DFT results

rocksalt TiN, uniaxially strained by +1.5% along [111] | DFT-PBEsol | volume per atom: 9 Å³/atom [experiment: unstrained TiN (Fm-3m): volume = 9.51 Å³/atom (diffraction)]
MgI2 [R-3m], -2.4% (0001) biaxial strain | PBE+D4 | volume per atom: 33 Å³/atom [experiment: unstrained MgI2 (P-3m1): volume = 34.18 Å³/atom (150 K, diffraction)]
ZrSi3C2Ge2 [Amm2] | DFT-PBEsol | volume per atom: 16 Å³/atom
K2NiF4-type ZrBa2O4, uniaxially strained by -3% along [110] | PET-OMAD-S+D3(BJ) (machine-learned potential) | volume per atom: 16 Å³/atom [experiment: unstrained ZrBa2O4 (I4/mmm): volume = 17.16 Å³/atom (diffraction)]
SiO2 [Fd-3m], uniaxially strained by +3.6% along [001] | non-SCC DFTB (tight binding) | volume per atom: 16 Å³/atom [experiment: unstrained SiO2 (Fd-3m): volume = 15.04 Å³/atom (diffraction)]
Ti3Hf2C2N3 [I4/mmm], +2.4% biaxial strain in the (001) plane | PET-OMat-S (machine-learned potential) | volume per atom: 11 Å³/atom
In2GaAlO4 [P-3m1] | DFT-PBE | volume per atom: 13 Å³/atom
Al3RhRu4Ti2 [P4mm], -1.5% (110) biaxial strain | DFT-PBEsol | volume per atom: 13 Å³/atom
In2MgSiO6 [I4/m] | MACE-MPA-0 (machine-learned potential) | volume per atom: 10 Å³/atom
HgTi2C2 [P4mm] | DFT (LDA) | volume per atom: 16 Å³/atom
IrRu2MoO8 [Cmm2] | PET-OMat-S (machine-learned potential) | volume per atom: 11 Å³/atom
ZnMg3O4 [C2/m], -1.2% (001) biaxial strain | PET-OMAD-S+D3(BJ) (machine-learned potential) | volume per atom: 9 Å³/atom